| Formula | Space group | System | Functional | Remark | Result | measured |
|---|---|---|---|---|---|---|
| α-CsCl | Pm-3m | (110) surface, 11.5 Å film | r²SCAN | - | VBM depth below vacuum 5.71 eV | CsCl (Pm-3m): ionisation energy = 7.71 eV (photoelectric threshold) |
| Al2AsN | Cm | - | r²SCAN | - | a 12.89 Å; lattice parameter b 3.559 Å; length of lattice vector c 6.117 Å; mass density 3.797 g/cm^3; mean NN distance 2.050 Å; lattice parameter β (conventional cell) 117.1 degrees | - |
| GeBiSbTe4 | - | sheet | LAK | doubtful | VBM depth below vacuum 5.03 eV | - |
| Cd3Se2Te(10-10) | P63mc | thickness t = 3.8 Å | r²SCAN | - | surface energy σ 0.25 J/m2 | - |
| BaCaF2Cl2 | Imma | - | GGA-PBE | - | maximum phonon frequency at Γ (simulation cell) 325.9 1/cm | - |
| marcasite iron(II) disulfide | Pnnm | at a (001) biaxial strain of +2% | GGA-PBE | - | a 4.525 Å; lattice parameter b 5.519 Å; length of lattice vector c 3.358 Å | FeS2 (Pnnm): a = 4.445, b = 5.425, c = 3.386 Å (diffraction, on the paper's own axes) |
| MgIn2Se4 | R-3m | sheet, 1 layer | PBEsol+D3 | - | VBM depth below vacuum 5.27 eV | - |
| rock-salt cadmium telluride | - | - | GGA-PBEsol | - | DOS near EF (about ±0.4 eV) 0.364 states/eV per atom | - |
| ordered Sn0.2Si0.3Ge0.5 | Cm | neutral vacant Sn site, supercell size: 30 atoms, reference: pure elements | LDA | doubtful: it includes the strain energy of another functional's geometry | defect formation energy 2.65 eV | - |
| ordered AlP0.5As0.5(11-20) | R3m | thickness t = 3.9 Å | PET-OMat-S (machine-learned potential) | - | surface energy σ 0.62 J/m2 | - |
| stishovite (silicon dioxide) | - | (100) face, thickness t = 6.3 Å | r²SCAN | - | computed smallest direct gap 5.559 eV | bulk SiO2 (P42/mnm): optical gap = 8.75 eV (single crystal, 290 K, optical absorption threshold) |
| Hf3Zr2C5 | R-3m | - | LDA | doubtful: it includes the strain energy of another functional's geometry | E_f -0.99 eV per atom | - |
| β-Nb2N | P-31m | (11-20) surface, 7.8 Å film | PET-MAD-S 1.6 (machine-learned potential) | - | surface energy σ 2.99 J/m2 | - |
| LaTaN2O(110) | Fmmm | thickness t = 11.2 Å | HSEsol | - | EA 3.28 eV | - |
| Zr-Ir compound Zr2Ir | I4/mcm | (101) face, thickness t = 8.5 Å | GGA-PBEsol | - | DOS near EF (about ±0.2 eV) 1.078 states/eV per atom | - |
| ordered Cd0.2Hg0.8S(100) | Imm2 | thickness t = 4.2 Å | HSE | - | VBM depth below vacuum 6.18 eV | - |